When CdPO3 (R3) (+2.4% uniaxial strain along [0001]) is calculated with DFT (PBEsol), the unit-cell edge length a is 5.561 angstrom, the lattice parameter c is 18.86 angstrom, the ρ is 3.775 g/cm³, the average nearest-neighbor distance is 1.693 angstrom, the shortest O nearest-neighbour distance is 1.494 angstrom and the maximum first-shell O–neighbour separation r_max is 1.620 angstrom.
When wurtzite InP (P63mc) (-3% biaxial strain in the (11-20) plane) is calculated with DFT (PBEsol), the unit-cell edge length a is 4.081 angstrom, the lattice parameter c is 6.599 angstrom, the ρ is 4.952 g/cm³, the average nearest-neighbor distance is 2.505 angstrom, the shortest P nearest-neighbour distance is 2.505 angstrom and the maximum first-shell P–neighbour separation r_max is 2.526 angstrom. In the lab, InP (P63mc) shows a = 4.142, c = 6.801 Å (nanostructure, X-ray diffraction). In the lab, unstrained InP (cubic, F-43m) shows a density of 4.81 g/cm³ (300 K).
When ordered KNaSi0.25Ge0.75As2 (C2) (-3.6% biaxial strain in the (001) plane) is calculated with DFT (PBE), the unit-cell edge length a is 9.089 angstrom, the unit-cell edge length b is 12.46 angstrom, the lattice parameter c is 9.873 angstrom, the ρ is 3.250 g/cm³, the average nearest-neighbor distance is 2.720 angstrom and the shortest As nearest-neighbour distance is 2.392 angstrom.
We ran PBE+U on EuGeS3 (P-1) and found that its unit-cell edge length a is 8.555 angstrom, its unit-cell edge length b is 8.639 angstrom and its lattice parameter c is 11.98 angstrom. When it is measured, a = 8.389 Å (triclinic cell in reduced order a<b<c, on the paper's own axes).